First-principles data

InGa3Te2Se2 (P3m1, No. 156), at p = 4 GPa by PBE (remark: doubtful: the gap is so narrow that the bands may be crossed or inverted) -> calculated VBM–CBM gap 0.12 eV
Sn2CSi5 (Cmm2, No. 35), at p = 2 GPa by PBE+D3 -> calculated VBM–CBM gap 0.00 eV
Li2AgSb (Cmcm, No. 63), under biaxial strain of +0.8% in the (001) plane by PBE -> mean atomic volume 21.0 Å3/atom [lab value: unstrained Li2AgSb (F-43m): volume = 17.83 Å³/atom (diffraction)]
HfSn3O8 (Pmmm, No. 47), at p = 3 GPa by PBEsol -> mean atomic volume 10.7 Å3/atom
Zn3S2Se (I-4m2, No. 119), under biaxial strain of -1.5% in the (001) plane by WC -> hole effective mass (harmonic mean over directions) 0.308 m_e, ΔE vs. the undeformed cell 2.897 meV/atom, avg. in-plane stress (+ = tension) -1.390 GPa
orthorhombic perovskite potassium niobate by rSCAN -> mean atomic volume 13.0 Å3/atom [lab value: volume = 12.94 Å³/atom (diffraction)]
InAl2As3 (P3m1, No. 156) by WC -> mean atomic volume 24.6 Å3/atom
ReNa2Cl6 (R-3, No. 148) by rVV10 (remark: not the ground state) -> lowest zone-center optical phonon frequency (negative if imaginary) 54.50 1/cm
YTaO4 (C2/m) by PBE0@PBE -> calculated E_g (direct) 6.917 eV [lab value: YTaO4 (C2/c): band gap = 5.0 eV (transmittance)]
In2GaPAs2 (Cm) by PBE (remark: doubtful: the gap is so narrow that the bands may be inverted) -> electron effective mass m* 0.02 m_e
CaLa2FeO6 (R-3, No. 148), [0001] axis strained by +1%, remaining dimensions unchanged by PBEsol -> highest spin magnetic moment among all atomic sites 1.734 μ_B, ΔE vs. the undeformed cell 0.737 meV/atom, longitudinal stress in uniaxial tension (+) or compression (−) 2.191 GPa
GeSi3C3Sn (P3m1, No. 156), under biaxial strain of +0.75% in the (10-10) plane by GFN1-xTB (tight binding) -> density of states within about 0.2 eV of the Fermi energy 0.131 states/eV per atom, ΔE vs. the undeformed cell 1.448 meV/atom, avg. in-plane stress (+ = tension) 2.209 GPa